{"compound": "cubic Na₃Sb", "space_group": "Fm3̄m", "method": "revM06", "volume [Å³/atom]": 25.4, "experimental value": "Na3Sb (P63/mmc): volume = 29.48 Å³/atom (diffraction)"}
{"compound": "RhIr", "space_group": "R3̄m", "method": "DFT-LDA", "volume [Å³/atom]": 13.6}
{"compound": "TlMgAsCl₆", "space_group": "P312", "method": "rVV10+SOC", "volume [Å³/atom]": 28.3}
{"compound": "TlLi₂PBr₆", "space_group": "R3̄", "method": "PET-OMat-S (machine-learned potential)", "volume [Å³/atom]": 31.1}
{"compound": "ordered Mg₀.₅Cd₀.₅Te", "space_group": "Pmn2₁", "method": "DFT (PBEsol)", "volume [Å³/atom]": 33.8}
{"compound": "ZnPbMg₂Se₄", "space_group": "I4̄2m", "method": "hybrid DFT (HSE06)", "volume [Å³/atom]": 28.4}
{"compound": "Cu₂WTi₃", "space_group": "P4/mmm", "method": "DFT (PBEsol)", "volume [Å³/atom]": 14.6}
{"compound": "ZrTiNSe", "space_group": "P-6m2", "method": "BEEF-vdW", "volume [Å³/atom]": 14.8}
{"compound": "Cu₂SiO₄", "space_group": "I4̄2d", "system": "+0.8% isotropic strain within the (001) plane", "method": "PET-OMat-S (machine-learned potential)", "volume [Å³/atom]": 11.5}
{"compound": "Cu₂GeSiAs₄", "space_group": "I4̄2m", "method": "PET-MAD-S 1.6 (machine-learned potential)", "volume [Å³/atom]": 20.7}
{"compound": "Sr2AlO3H", "space_group": "I4mm", "system": "-3% biaxial strain in the (110) plane", "method": "SevenNet-0 (machine-learned potential)", "volume [Å³/atom]": 12.8}
{"compound": "SnCaS₃", "space_group": "Pnma", "method": "PET-OMAD-S (machine-learned potential)", "volume [Å³/atom]": 21.9}
{"compound": "SnHf₂Te₃H₆", "space_group": "Cm", "method": "PET-OMAD-S (machine-learned potential)", "volume [Å³/atom]": 14.4}
{"compound": "La7Tl", "space_group": "Fm-3m", "method": "SevenNet-0 (machine-learned potential)", "volume [Å³/atom]": 34.9}
{"compound": "SrCaAg2Cu2Si4", "space_group": "C222", "method": "DFT (r2SCAN)", "volume [Å³/atom]": 18.2}
{"compound": "ScAg5", "space_group": "P4/mmm", "method": "DFT (r2SCAN)", "volume [Å³/atom]": 18.1}
{"compound": "SnAuRuTi", "space_group": "I4̄m2", "method": "DFT (PBEsol)", "volume [Å³/atom]": 16.2}
{"compound": "CaAgLaGa", "space_group": "F-43m", "method": "DFT (PBEsol)", "volume [Å³/atom]": 25.1}
{"compound": "CaPdAl6", "space_group": "P4/mmm", "system": "-2.4% biaxial strain in the (001) plane", "method": "MACE-MPA-0 (machine-learned potential)", "volume [Å³/atom]": 19.0}
{"compound": "Sr2NiAuP2", "space_group": "P-6m2", "method": "DFT (r2SCAN)", "volume [Å³/atom]": 21.7}
{"compound": "SO2", "space_group": "P212121", "system": "at 2 GPa", "method": "HSE06+D3(BJ)", "volume [Å³/atom]": 15.4, "experimental value": "SO2 (Aea2) at ambient pressure: volume = 18.45 Å³/atom (143 K, diffraction)"}
{"compound": "MgIrZn2", "space_group": "I-4m2", "method": "r²SCAN+SOC", "volume [Å³/atom]": 14.4}
{"compound": "AuIr₂ScB₂", "space_group": "Cmmm", "method": "DFT (PBEsol)", "volume [Å³/atom]": 13.4}
{"compound": "Al₂Ga₂PN₃", "space_group": "R3m", "method": "PET-MAD-S 1.6 (machine-learned potential)", "volume [Å³/atom]": 12.7}